Simulation summary

Formula	Space group	Case	experimental value	Method	Calculated bandgap [eV]
(11-20) trigonal Al2NP surface	P3m1	film 3.5 angstroms in thickness	-	PW91	2.62
monoclinic Se	C2	-	Se (hexagonal, P3121): band gap 1.74 eV (300 K, direct)	WC	0.90
(11-20) trigonal PbAs2O6 surface	P-31m	film 10.0 angstroms in thickness	-	HSE06 hybrid DFT	4.23
(110) zincblende InSb surface	-	film 9.4 angstroms in thickness	bulk InSb (sphalerite, F-43m): band gap 0.18 eV (at Γ)	GGA-PBE	0.70
(001) monoclinic ZnTa2O6 surface	C2	film 5.8 angstroms in thickness	bulk ZnTa2O6 (Pbcn): band gap 4.36 eV	HSE06@PBE	5.50
(100) orthorhombic NiGe surface	-	film 10.7 angstroms in thickness	-	GGA-PBEsol	0.00
(110) B1 SrO surface	-	film 5.4 angstroms in thickness	bulk SrO (Fm-3m): band gap 5.7 eV	HSE06 hybrid DFT	2.06
4H-SnS2	-	isolated sheet, N = 2 layers	bulk SnS2 (4-layer polytype, P63mc): band gap 2.22 eV (optical absorption)	PBE+D3	1.41
diamond cubic Si	Fd-3m	(111) surface, 15.7 Å film, hydrogen-capped	bulk Si (cubic, Fd-3m): band gap 1.12 eV (298 K)	r2SCAN meta-GGA	1.10
zinc-blende GaAs	F-43m	(110) surface, 10.2 Å film	bulk GaAs (zincblende, F-43m): band gap 1.42 eV (298 K)	HSE06@PBE	1.41
monoclinic Bi3SbSeS2Te3	Cm	-	-	DFT-LDA	0.42
trigonal Cs2MgCdBr6	P-3m1	-	-	LDA+SOC	2.96